DFT results

Na2MgZnSTe2 (Cm) by HSE06 => computed min. direct gap 2.809 eV
LaPtGeN (P4/nmm) by r2SCAN => computed band-gap energy 0.0 eV
orthorhombic CaCl2 (Pnnm) by PET-OMAD-S (machine-learned potential) => ΔE_f -2.4 eV atom⁻¹; vs lab value: formation enthalpy -795.8 kJ/mol, or -2.749 eV/atom
ScCu3Al2O6 (P-3m1) by PBEsol => incompressibility 166 GPa
YScB4 (Immm) by PBEsol => V/N 11 Å³/atom
CdY2ScN (P4/mmm), on the lattice of MgY2ScN by HSE06 => near-Fermi-level density of states (DOS, window half-width ≈ 0.2 eV) 0.475 states/eV per atom
LiLuC2O6 (R-3), under uniaxial strain of +1.6% in the [0001] direction by r2SCAN => low-frequency dielectric constant 11
Li2LaInO4 (I-42m) by HSE06 => computed min. direct gap 4.805 eV, harmonic mean of the directional hole effective masses 2.344 m_0
BaSnF6 (Fm-3m), (001) in-plane biaxial strain of -0.8% by HSE06 => V/N 23 Å³/atom
orthorhombic SiSe2, at 1 GPa by r²SCAN+D3(BJ) (remark: doubtful: two programs disagree under rev-vdW-DF2) => b 9.359 Å, relative volume change -6.353 %; vs lab value: SiSe2 (Ibam): b = 9.68 Å (quoted from Pearson's Handbook, on the paper's own axes)
Mg5ZnO6 (P-6m2) by HSE06 => cell parameter a 3.482 Å, cell length c 12.64 Å, density 3.540 g/cm^3, average nearest-neighbour interatomic distance 2.010 Å
InB2N2P (I-4m2) by vdW-DF2 (remark: without LO-TO splitting) => top zone-centre optical mode 832 1/cm